Calculated properties

Sr2NiUO6 (C2/m) | r2SCAN+U | ΔHf: -3.02 eV per atom
Sr4NiTaO8 (Cmcm) | r2SCAN+U (remark: the magnetic order is undecided) | total magnetic moment per atom: 0.07 Bohr magnetons per atom
LaB3O6 (P63) | r2SCAN meta-GGA | total magnetic moment per atom: 0.00 Bohr magnetons per atom
TaNbReB (Amm2) | DFT (PBE) | ρ: 14.01 g/cm^3 | signed distance to the hull of all other phases (positive above): 45 meV atom⁻¹ | cohesive energy: 7.87 eV per atom | total density of states (TDOS) at EF: 0.27 per eV per atom
vacancy-ordered double perovskite Cs2PdBr6 (Fm-3m) | r2SCAN meta-GGA | total magnetic moment per atom: 0.00 Bohr magnetons per atom
CaIr2Si2 (I4/mmm) | r2SCAN meta-GGA | volume: 16.7 Å³/atom
NaMnB2O5 (C2/c), element: Na | r2SCAN meta-GGA | binding energy averaged over all Na atoms in the crystal: 3.46 eV per atom | average potential vs. Na metal for complete Na removal: 3.46 V | (V_filled − V_empty)/V_empty for Na insertion: 15.7 % | E_hull of the fully Na-depleted phase (that phase excluded from the hull): 87 meV atom⁻¹ | mean Na extraction potential from full to zero Na content: 3.46 V
RbNaBeF4 (P3m1) | r2SCAN meta-GGA | volume: 14.1 Å³/atom
LiGaS2 (Pna21) | r2SCAN meta-GGA | ρ: 2.91 g/cm^3 | signed distance to the hull of all other phases (positive above): -103 meV atom⁻¹ | cohesive energy: 3.77 eV per atom; vs expt.: density = 2.94 g/cm³ (calculated X-ray density)
chalcopyrite copper thiogallate | r2SCAN meta-GGA | electronic part of the relative permittivity at the r²SCAN level: 7.43; vs expt.: electronic permittivity = 6.15 (chalcopyrite)
AlReTcO6 (P42nm) | r2SCAN meta-GGA | shear elastic modulus: 129 GPa | modulus of elasticity: 334 GPa
KSbSe2 (C2/c) | r2SCAN+rVV10 | ΔE for loss of solid elemental Se: 0.60 eV per Se atom | first-step mass loss due to Se release: 24.8 %
Nb3W17 (R3m) | r2SCAN meta-GGA | volume: 16.1 Å³/atom
cerous phosphate (CePO4) (Cmcm) | r2SCAN+U | ρ: 5.65 g/cm^3 | signed distance to the hull of all other phases (positive above): 392 meV atom⁻¹; vs expt.: CePO4 (monazite, P21/c): density = 5.28 g/cm³ (natural mineral, mixed rare earths)
Fe2ClF5 (C2) | r2SCAN+U | calculated Eg (direct): 2.79 eV
EuBiO4 (C2/c) | DFT (PBEsol) | Hubbard-I f-to-conduction-band excitation energy: 6.0 eV
CsCo4GaSe6 (F222) | r2SCAN meta-GGA | ΔHf: -0.51 eV per atom
V5GaB2 (I4/mcm) | r2SCAN meta-GGA | ρ: 6.29 g/cm^3 | cohesive energy: 5.38 eV per atom | total density of states (TDOS) at EF: 0.48 per eV per atom
Ca2PuF7 (Immm) | r2SCAN meta-GGA | volume: 13.0 Å³/atom
LiSnTe2 (I41/amd) | r2SCAN meta-GGA | total magnetic moment per atom: 0.00 Bohr magnetons per atom
Au3Cr2F12 (P-31m) | r2SCAN+U | total magnetic moment per atom: 0.18 Bohr magnetons per atom
Heusler Ru2MnSi (Fm-3m) | r2SCAN meta-GGA | maximum local moment m_max: 3.29 Bohr magnetons | Js: 0.00 T | Fermi-level spin polarization magnitude: 0.0 % | magnetic energy difference ΔE = E_other − EFM (lowest-energy other order): -79 meV per magnetic atom
Ag2RuVO6 (R-3) | r2SCAN+U | volume: 12.3 Å³/atom
Li2Fe2OSe3 (C2) | r2SCAN meta-GGA | largest altermagnetic splitting between spin-up and spin-down bands: 0.38 eV | mean altermagnetic spin-splitting energy ⟨ΔE⟩: 0.101 eV | altermagnetic (AM) stabilisation energy ΔE = min(E_non-AM) − min(EAM): 80.7 meV per magnetic atom
RbAuBr3 (C2/m) | r2SCAN+rVV10 | calculated energy gap: 0.49 eV
Hf2NbO6Br (Cmcm) | r2SCAN+rVV10 | ρ: 6.72 g/cm^3 | signed distance to the hull of all other phases (positive above): 106 meV atom⁻¹ | cohesive energy: 7.03 eV per atom
AgBS2 (I-42d) | HSEsol | total magnetic moment per atom: 0.00 Bohr magnetons per atom
Ce3Y4O12 (R3) | r2SCAN meta-GGA | ΔHf: -3.77 eV per atom
β-LiAsSe2 | HSE06 hybrid DFT | calculated Eg (direct): 1.39 eV | ρ: 4.40 g/cm^3 | signed distance to the hull of all other phases (positive above): -5 meV atom⁻¹; vs expt.: band gap = 1.11 eV (powder)
NaInS2 (R-3m) | r2SCAN meta-GGA | ΔHf: -1.11 eV per atom
Tl3TmTeSe5 (Cm) | r2SCAN+rVV10 (remark: 4f moments left out) | total magnetic moment per atom: 0.00 Bohr magnetons per atom
CoWN2 (P6_3mc) | r2SCAN meta-GGA | ΔHf: -0.25 eV per atom